Formation energy: theory against experiment

orthorhombic ZnSb (Pbca): measured: -3.6 kcal/mol, or -0.0781 eV/atom (formation enthalpy, 298 K); -15.8 kJ/mol, or -0.08188 eV/atom (formation enthalpy, 298 K, drop solution calorimetry in liquid tin); -15.8 kJ/mol, or -0.0819 eV per atom (formation enthalpy, at 298 K, by drop solution calorimetry) | calculated: HSE06 -0.1 eV/atom; PBE0 -0.112 eV/atom; r2SCAN, corrected for spin-orbit coupling -0.07 eV/atom; PBE -0.029 eV/atom; PBEsol 0.002 eV/atom; SevenNet-0 (machine-learned potential) -0.022 eV/atom; r2SCAN -0.072 eV/atom; PBE+D3 0.011 eV/atom
ReSi (P213): measured: -52.7 kJ/mol, or -0.273 eV/atom (formation enthalpy, 298 K) | calculated: B3LYP -0.142 eV/atom; PBEsol -0.357 eV/atom; PET-OMATPES (a learned potential that was trained on r2SCAN), at its own relaxed structure and not DFT's -0.284 eV/atom; HSE06 -0.364 eV/atom; LDA -0.339 eV/atom; PBE -0.285 eV/atom; PET-MAD (a learned potential that was trained on r2SCAN), at its own relaxed structure and not DFT's -0.285 eV/atom; r2SCAN -0.292 eV/atom
GeF2 (P212121): measured: -157.3 kcal/mol, or -2.274 eV/atom (formation enthalpy, single crystal, 298 K, fluorine bomb calorimetry) | calculated: rev-vdW-DF2 -2.182 eV/atom; r2SCAN -2.176 eV/atom; r2SCAN+D4 -2.2 eV/atom; PET-MAD-S 1.6 (machine-learned potential) -2.19 eV/atom; LDA -2.227 eV/atom; PBEsol -2.073 eV/atom; r2SCAN+rVV10 -2.202 eV/atom; HSE06 -2.116 eV/atom
rock-salt CsH (Fm-3m): measured: -13.5 kcal/mol, or -0.293 eV/atom (formation enthalpy, rock-salt); -54.2 kJ/mol, or -0.281 eV/atom (formation enthalpy, rock-salt, 298 K); -49.8 kJ/mol, or -0.258 eV/atom (formation enthalpy, NaCl type, 298 K) | calculated: r2SCAN -0.26 eV/atom; PBEsol -0.201 eV/atom; BLYP -0.196 eV/atom; MS2 -0.262 eV/atom; HSE06 -0.184 eV/atom; r2SCAN+rVV10 -0.294 eV/atom; revPBE -0.11 eV/atom; LDA -0.29 eV/atom